crystal, space group, case, functional, volume [Å³ per atom], experiment
LiAlO2, P63/mmc, -, SevenNet-0 (machine-learned potential), 10, "LiAlO2 (P41212): volume = 10.43 Å³/atom (345 K, diffraction)"
hexagonal TaTiN₂, "P6̄m2, hexagonal", -, vdW-DF-cx, 10, -
hcp Al, "P6₃/mmc, hexagonal", biaxially strained by +1% in the (0001) plane, PET-OMat-S (machine-learned potential), 17, unstrained Al (Fm-3m): volume = 16.41 Å³/atom (diffraction)
tetragonal Pb₂TiRuO₆, "P4/mmm, tetragonal", -, PBE, 13, -